Y2CoZn (space group P4/mmm), (110) surface, 7.2 Å film; r2SCAN (remark: doubtful); N(E) within ~0.2 eV of EF 0.885 states/eV per atom
TaWSe4 (space group P-6m2), neutral Se interstitial, 24-atom cell; r²SCAN+rVV10 (remark: doubtful: the cells may differ in a second way, such as a distortion that only some of them made, so their differences needn't come from the stated change); greatest distance moved by any host atom 1.091 Å
Ti2Mo2HfS5Se5 (space group Cm, no. 8); rVV10; ΔHf -0.97 eV/atom
(11-20)-oriented Cu2NiCo3 surface (space group P-6m2, no. 187), 6.2 Å film; r2SCAN; N(E) within ~0.2 eV of EF 0.726 states/eV per atom; spin polarization near the Fermi level -58.18 %; largest local magnetic moment (spin contribution) 2.096 μ_B
ThC, (001) film, about 8 Å thick, with Zr for the outermost Th; PBEsol; ⟨dNN⟩ 2.335 Å; thickness between the outermost atoms 4.796 Å; substituent–host nearest-neighbor distance in the film 2.271 Å
(11-20)-oriented InHf4MgN2 surface (space group P-6m2, no. 187), 4.8 Å film; PBEsol; N(E) within ~0.2 eV of EF 0.690 states/eV per atom
ZrTiFe2 (space group P4/mmm), neutral Zr vacancy, 32-atom cell; r2SCAN (remark: doubtful: the average over energy may be far from the value at the Fermi level itself, and can even change the other way); N(E) within ~0.4 eV of EF 0.485 states/eV per atom
Ni2BaSi, (100)-oriented film, about 10 Å thick, with La for the outermost Ba; HSE06; theoretical band gap Eg 0.00 eV
(001)-oriented Co2Mo surface (space group Cmcm, no. 63), 10.2 Å film; SevenNet-l3i5 (machine-learned potential); surface energy γ 2.68 J/m²
SnZrScC (space group P-6m2, no. 187), neutral zirconium-on-scandium antisite, 32-atom cell; PBEsol; N(E) within ~0.4 eV of EF 0.328 states/eV per atom
Zr2Hf6CN7 (space group Pmmm, no. 47); HISS; N(E) within ~0.4 eV of EF 0.226 states/eV per atom
NbTaLu2O8 (space group P2, no. 3); PBEsol; ΔHf -3.28 eV/atom
(100)-oriented NiRuScSi2 surface (space group I-4m2, no. 119), 9.6 Å film; optPBE-vdW (remark: doubtful: it includes the strain energy of another functional's geometry); surface energy γ 2.12 J/m²
NaCd4P3 (space group R-3m), (11-20) surface, 4.3 Å film; r²SCAN+D3(BJ)+SOC (remark: doubtful: it includes the strain energy of another functional's geometry); surface energy γ 0.69 J/m²
TiCo (space group Cmcm); r²SCAN+rVV10; ΔHf -0.31 eV/atom [observed: TiCo (Pm-3m): formation enthalpy -82.6 kJ/mol (298 K, direct synthesis calorimetry)]
infinite-layer CuCaO2, phosphorus incorporated on the oxygen sublattice, 1 in 16; HSE06; N(E) within ~0.4 eV of EF 0.159 states/eV per atom